Simulation summary

GGA-PBEsol gives Mo3CuAl2 [P2/m, #10] (remark: without LO-TO splitting) a highest phonon wavenumber at q = 0 (without LO–TO splitting) of 353 1/cm. GGA-PBEsol gives Ga4N3As [Pmm2] a frequency of the lowest Γ-point optical mode (negative values denote imaginary frequencies) of 85.70 1/cm. r²SCAN gives sodium ozonide (NaO3) [P21, #4] a volume per atom of 13.0 Å³ per atom. Measurements on NaO3 (Imm2) find a volume of 13.33 Å³/atom (diffraction). HSE06 gives Ba2Zn2AsSbF2 [P4mm] (-1.5% uniaxial strain along [100]) a volume per atom of 22.9 Å³ per atom. PET-OMAD-S (machine-learned potential) predicts that Ta2NbN3 [Cm] has a bulk modulus B0 of 310 GPa. r²SCAN predicts that Sc2GeSe4 [C2/m, #12] has a volume per atom of 24.5 Å³ per atom. HSE06 gives RuAl2 [Fddd] (-3% biaxial strain in the (001) plane) a volume per atom of 13.0 Å³ per atom. r²SCAN predicts that In4N2PSb [P3m1] (-3% biaxial strain in the (0001) plane, other dimensions held) (remark: doubtful: the k-mesh, or the interpolation on it, may be too coarse) has a maximum first-shell bond length around indium of 2.701 angstrom. EAM (force field) gives AgAl5 [Pmmm, #47] (remark: without LO-TO splitting) a highest phonon wavenumber at q = 0 (without LO–TO splitting) of 281 1/cm. vdW-DF-C09 gives Sc3ZnO [Pm-3m] a volume per atom of 16.0 Å³ per atom. r²SCAN-L predicts that TiPdSi [P63mc, #186] has a heat of formation of -0.64 eV atom⁻¹. SevenNet-l3i5 (machine-learned potential) predicts that scandium niobate (ScNbO4) [I41/a, #88] (remark: doubtful: the cell is unstable against strain in DFT) has an elastic tensor component C11 of 290.0 GPa, an elastic tensor component C12 of 136.2 GPa, an elastic tensor component C13 of 70.02 GPa, an elastic tensor component C33 of 194.0 GPa and an elastic tensor component C44 of 11.62 GPa. rVV10 predicts that PtNiO4 [P2/m, #10] has a bulk modulus B0 of 81 GPa. r²SCAN gives AlTaO4 [Cmmm] (on the lattice of GaTaO4) a computed band gap of 2.46 eV. PET-MAD-S 1.6 (machine-learned potential) gives Cs2K2Cd4As3P [Cm, #8] a transverse elastic wave velocity in the polycrystal of 2.077 km s⁻¹ and a Debye temperature from elastic wave velocities of 216.1 K. r²SCAN predicts that Fr4CuBr3 [Cmmm, #65] has a heat of formation of -1.37 eV atom⁻¹. r²SCAN gives NaBaLaI6 [P3] (remark: without LO-TO splitting) a highest phonon wavenumber at q = 0 (without LO–TO splitting) of 105 1/cm. MACE-MPA-0 (machine-learned potential) gives Sc3TiZn4 [P4/mmm, #123] a volume per atom of 17.7 Å³ per atom. HSE06 gives NbCr3C4 [Pm-3m, #221] a heat of formation of 0.07 eV atom⁻¹. r²SCAN predicts that MgVCl6 [R-3, #148] (remark: doubtful: the run may have ended in a false, metastable or unconverged electronic or spin state) has a density of states N(E) averaged over approximately EF ± 0.2 eV of 0.547 states/eV per atom. LDA predicts that Y2RuMg [P4/mmm] has a volume per atom of 22.5 Å³ per atom. PET-OMat-S (machine-learned potential) gives alpha-calcium fluoride (under uniaxial strain of -0.75% in the [110] direction) a volume per atom of 14.0 Å³ per atom. Experimentally, unstrained CaF2 (Fm-3m) has a volume of 13.59 Å³/atom (diffraction). HSE06 gives MnFeAuAl3 [I4/mmm, #139] (remark: doubtful: it relaxed to a cell whose proportions differ from the given one's by over 8%) a magnetic moment per atom of 1.00 μ_B/atom. r²SCAN predicts that SrRuIrO6 [P312, #149] (remark: doubtful) has an elastic tensor component C44 of 37.66 GPa, a largest local magnetic moment (spin contribution) of 1.436 μ_B, a Poisson's ratio (Hill) of 0.327, a longitudinal sound velocity vl (polycrystalline) of 4.960 km s⁻¹, a transverse elastic wave velocity in the polycrystal of 2.513 km s⁻¹ and a Debye temperature from elastic wave velocities of 349.1 K.